DFT results

Calculations on the (11$\bar{2}$0) face of SnPbSSe in R3m (4.3-Å-thick slab) with PBE0@PBE yield a valence band maximum below the vacuum level of 5.5 eV.

With PBE, we obtain for the (11$\bar{2}$0) face of ordered In$_{0.5}$Al$_{0.5}$N in R3m (5.0-Å-thick slab) a valence band maximum below the vacuum level of 4.9 eV.

With HSE06@PBE, we obtain for a sheet of MoS2 a valence band maximum below the vacuum level of 6.1 eV.

With LDA, we obtain for a sheet of As2Se3 in C2/m (2 layers) a valence band maximum below the vacuum level of 5.4 eV.

With HSE06@PBE, we obtain for the (010) face of baddeleyite-type NbNO in P2$_1$/c (7.5-Å-thick slab) a valence band maximum below the vacuum level of 3.8 eV.

Experiment gives the (10-10) surface of ZnO (P63mc) an ionisation energy of 8 eV ((10-10) face). With LDA, we obtain for the (10$\bar{1}$0) face of zinc oxide ZnO (5.6-Å-thick slab) a valence band maximum below the vacuum level of 6.3 eV.

With LDA, we obtain for a nanosheet of paraguanajuatite (Bi$_2$Se$_3$) (1-layer-thick film) a valence band maximum below the vacuum level of 6.1 eV.

In experiments on CdSe (P63mc), the ionisation energy is 6.62 eV (photoemission). Calculations on the (10$\bar{1}$0) face of wurtzite CdSe (11.2-Å-thick slab) with PBE+D4 yield a valence band maximum below the vacuum level of 5.7 eV.